ZnTlGaO4 (space group No. 160) by SevenNet-l3i5+D3(BJ) (machine-learned potential) → formation energy -1.4 eV per atom
Mg3Zn3S5Se (space group No. 156), -2.25% axial strain along [11-20] at fixed cross-section by DFT (PBE) → computed VBM–CBM gap 1.7 eV
Ag5Cu2Al5 (space group P3m1), +4.5% shear strain between [1-100] and [11-20] by optB88-vdW (remark: doubtful) → E_strain 0.450 meV atom⁻¹
Pt2NiAg2Cu7 (space group Pmm2), +1% biaxial strain in the (001) plane by RPBE → density of electronic states g(E) within roughly 0.4 eV on either side of the Fermi level 0.449 states/eV per atom
AgCuN (space group No. 194), P63mc starting geometry by PET-OMAD-S (machine-learned potential) → E − E(P63/mmc) 0.00 meV atom⁻¹
MgZn2Se3 (space group P3m1) by DFT-LDA → formation energy -0.8 eV per atom
AuCuSn8 (space group No. 21), biaxially strained by -0.5% in the (001) plane by DFT (PBE) → maximum distance from Au to its first-shell neighbors 2.944 Å
WMoO6 (space group No. 90) by r2SCAN meta-GGA → me* 0.25 m₀
FePt2Ni9 (space group No. 65) by DFT (PBEsol) → density of electronic states g(E) within roughly 0.4 eV on either side of the Fermi level 1.288 states/eV per atom, degree of spin polarisation around EF -57.71 %, largest atomic spin magnetic moment 2.973 μ_B
VSn3S8 (space group No. 10), uniaxially strained by +1.5% along [100] by r2SCAN+rVV10 → density of electronic states g(E) within roughly 0.4 eV on either side of the Fermi level 0.288 states/eV per atom, degree of spin polarisation around EF 63.62 %, largest atomic spin magnetic moment 1.167 μ_B
RbMnSb (space group P4/nmm), -1.5% biaxial strain in the (001) plane by DFT (PBEsol) → computed VBM–CBM gap 0.6 eV
RhNiAl2 (space group No. 123) by DFT (PBEsol) → Debye temperature (elastic) 496.7 K
HfO2 (space group P42/nmc) by PBEsol+SOC → mean atomic volume 11 Å³ per atom; vs experiment: HfO2 (P21/c): volume = 11.53 Å³/atom (diffraction)
IrPdSi2 (space group No. 31) by MACE-MPA-0 (machine-learned potential) → isotropic shear modulus μ (Hill approximation) 76.81 GPa, E_Hill 201.3 GPa, VRH Poisson's ratio 0.310, polycrystalline P-wave velocity 5.273 km/s, vt (polycrystal) 2.765 km/s, Debye temperature (elastic) 376.2 K
InBNP (space group No. 156) by SevenNet-0 (machine-learned potential) → isotropic shear modulus μ (Hill approximation) 29.97 GPa, E_Hill 81.41 GPa, elastic stiffness constant C11 132.4 GPa, elastic stiffness constant C12 74.20 GPa, elastic stiffness constant C13 66.29 GPa, elastic stiffness constant C33 189.0 GPa
CdSnO2 (space group P21/m) by PW91 → me* 0.43 m₀
CdCuPb2O4 (space group No. 107) by r2SCAN+rVV10 → density ρ 8.167 g cm⁻³, mean NN distance 2.130 Å, a-axis lattice constant 5.616 Å, lattice parameter c 25.31 Å, average distance from the Cu site to its 4 nearest neighbors 1.960 Å
MgCdZn8O10 (space group No. 156) by DFT (PBEsol) (remark: doubtful: the gap is so narrow that the bands may be inverted) → directional harmonic mean hole mass ⟨1/mh*⟩⁻¹ 0.690 m₀
ScCu2 (space group No. 139) by DFT (PBEsol) → density of electronic states g(E) within roughly 0.2 eV on either side of the Fermi level 0.389 states/eV per atom, avg. Fermi velocity vF 5.001 10⁵ m/s
GeBiSbSe4 (space group No. 119) by PET-MAD-S 1.6 (machine-learned potential) → mean atomic volume 27 Å³ per atom
GeSi5N8 (space group I-4) by DFT (PBE) (remark: doubtful: it includes the strain energy of another functional's geometry) → formation energy -0.7 eV per atom
PtCuAl4 (space group No. 123), at 2 gigapascals by DFT (PBE) → relative change in volume ΔV/V0 -1.839 %
Al2InGaO6 (space group No. 164) by DFT-LDA → computed VBM–CBM gap 2.8 eV
Ge2SiN4 (space group No. 11), uniaxially strained by -2% along [100] by HSE06@PBE → computed minimum direct band gap 4.369 eV
ZnSnO3 (space group No. 155), biaxially strained by -1% in the (0001) plane by DFT (PBEsol) → a-axis lattice constant 5.225 Å, lattice parameter c 14.35 Å, density ρ 6.814 g cm⁻³, mean NN distance 2.024 Å, smallest first-neighbour distance of tin 2.035 Å, maximum distance from Sn to its first-shell neighbors 2.137 Å
TiS2 (space group No. 137), at 4 gigapascals by DFT (PBE) → DOS at the Fermi level 0.026 states/eV per atom
BaSrZr2O6 (space group No. 25) by DFT (PBEsol) → a-axis lattice constant 4.152 Å, cell length b 8.296 Å, lattice parameter c 4.171 Å, density ρ 5.818 g cm⁻³, mean NN distance 2.206 Å
Fe2PtPd3Ni2 (space group No. 25) by PW91 (remark: doubtful: it includes the strain energy of another functional's geometry) → formation energy -0.1 eV per atom
Pb3NSb (space group No. 221) by DFT (PBEsol) (remark: without LO-TO splitting) → highest Γ-point phonon frequency 75 cm⁻¹
chalcopyrite AgInSe2 (space group No. 122), biaxially strained by -2% in the (001) plane by PET-OMat-S (machine-learned potential) → mean atomic volume 29 Å³ per atom; vs experiment: unstrained AgInSe2 (I-42d): volume = 27.27 Å³/atom (diffraction)
half-Heusler MgNiBi (space group No. 216), at 2 gigapascals by CHGNet 0.3.0 (machine-learned potential) (remark: without LO-TO splitting) → highest Γ-point phonon frequency 160 cm⁻¹
MgZnO2 (space group No. 156), biaxially strained by +1.6% in the (0001) plane by rigid-ion Morse (force field) → E_strain 2.453 meV atom⁻¹, average in-plane stress (tensile positive) 1.857 GPa